First-principles data

- Fe3Ge (Fm-3m): HLE17 mean density of states in a window of roughly ±0.4 eV centred on EF 0.845 states/eV per atom, spin polarisation near the Fermi level -60.05 %, largest atomic spin magnetic moment 2.613 μB; vs experiment: Fe3Ge (Pm-3m): ordered moment = 2.2 μB (for Fe, magnetization and Mossbauer spectroscopy)
- Al4GaGeMn2 (#164), 2/2 superlattice: PBEsol magnetic moment per atom 0.1 μB per atom
- rock-salt indium monophosphide: LDA incompressibility 84 GPa; vs experiment: bulk modulus = 130 GPa (6-coordinate, high-pressure phase)
- BaOSnSr2 (#123): HSE06 computed bandgap energy 0.0 eV
- FeNbZr (#59), 2/2 superlattice: PBEsol ρ 8.167 g/cm³, nearest-neighbor distance averaged over all atoms 2.655 angstrom, unit-cell parameter a 3.115 angstrom, cell length b 9.921 angstrom, unit-cell edge length c 6.315 angstrom, average distance between Nb and its 14 nearest neighbours 2.944 angstrom
- MnNbVZr (#123), 1/1 superlattice: PBEsol computed bandgap energy 0.0 eV
- Pd3Cu2Sb (Cmmm): vdW-DF2 (remark: doubtful: it includes the strain energy of another functional's geometry) formation enthalpy 0.0 eV per atom
- Ga2Pt4VZr (#187), 1/1 superlattice: r2SCAN formation enthalpy -0.8 eV per atom
- BiInTe2 (#166): N12 mean atomic volume 33 A^3/atom
- Co3Ir4Ni3 (#123), 1/1 superlattice: r2SCAN (remark: doubtful: it includes the strain energy of another functional's geometry) formation enthalpy 0.1 eV per atom
- Zr8NiPtAlGa (P422), 1 + 1 superlattice: PBEsol formation enthalpy -0.5 eV per atom
- Ta2SnMoS6Se2 (Pm), 1 + 1 superlattice: PBEsol+DMFT largest local d moment surviving at long times in the paramagnet 0.142 μB, largest instantaneous d-shell moment m_inst 1.774 μB, mass enhancement factor 1.038